First-principles data

Formula & Space group & experimental value & Method & Elastic shear modulus [GPa] & Young's modulus [GPa] \\
\hline
MgSc3Ti9N14 & R3 & - & r²SCAN & 183 & 439 \\
CaKHS & R3m, No. 160 & - & GGA-PBEsol & 13 & 32 \\
Au$_3$V$_2$N & P-3m1, No. 164 & - & GGA-PBEsol & 57 & 155 \\
SrCuSb & P63/mmc & shear modulus = 35 GPa (polycrystal, 99% dense, 295 K, sing-around ultrasonics), Young's modulus = 85 GPa (polycrystal, 99% dense, 295 K, sing-around ultrasonics) & r2SCAN+rVV10 & 40 & 97 \\